Lattice constant a, by material and method

Ca3CoRhO6 (R-3c)
- calculated, DFT (r2SCAN): 9.139 Å
- lab: 9.202 Å

K2PdCl4 (P4/mmm)
- calculated, DFT-PBE: 7.158 Å
- calculated, DFT-PBEsol: 6.985 Å
- calculated, DFT (r2SCAN): 7.062 Å
- lab: 7.075 Å (X-ray diffraction)
- lab: 7.05 Å (K2PtCl4 type)

Sc2Ir5B2Si (P4/mbm)
- calculated, DFT (r2SCAN): 9.19 Å
- lab: 9.227 Å (diffraction)

hcp Ni (P63/mmc)
- calculated, DFT-PBE: 2.483 Å
- calculated, DFT-PBEsol: 2.445 Å
- calculated, DFT (r2SCAN): 2.443 Å
- calculated, DFT (LDA): 2.419 Å
- lab: 2.49 Å (α, hcp)
- lab: 2.495 Å (hcp, 298 K)

KNa2Sb (Fm-3m)
- calculated, DFT-PBEsol: 7.686 Å
- calculated, DFT (r2SCAN): 7.707 Å
- lab: 7.723 Å (DO3 type, cubic)
- lab: 7.727 Å (X-ray diffraction)

Re2C (P63/mmc)
- calculated, PBE0: 2.836 Å
- calculated, DFT (LDA): 2.82 Å
- calculated, DFT-PBEsol: 2.839 Å
- calculated, DFT-PBE: 2.858 Å
- calculated, DFT (r2SCAN): 2.847 Å
- lab: 2.842 Å (powder XRD)

Ta (Pm-3n)
- calculated, DFT-PBEsol: 5.255 Å
- calculated, DFT (r2SCAN): 5.293 Å
- calculated, DFT-PBE: 5.311 Å
- lab: 5.281 Å (A15 (beta-W type), 85 K, powder X-ray diffraction)

Sr(NO3)2 (Pa-3)
- calculated, DFT-PBEsol: 7.749 Å
- calculated, DFT (r2SCAN): 7.768 Å
- calculated, revPBE: 8.128 Å
- calculated, vdW-DF3-opt2: 7.733 Å
- calculated, hybrid DFT (HSE06): 7.85 Å
- lab: 7.826 Å (cubic)
- lab: 7.81 Å (diffraction)
- lab: 7.83 Å (G2_1 type, cubic)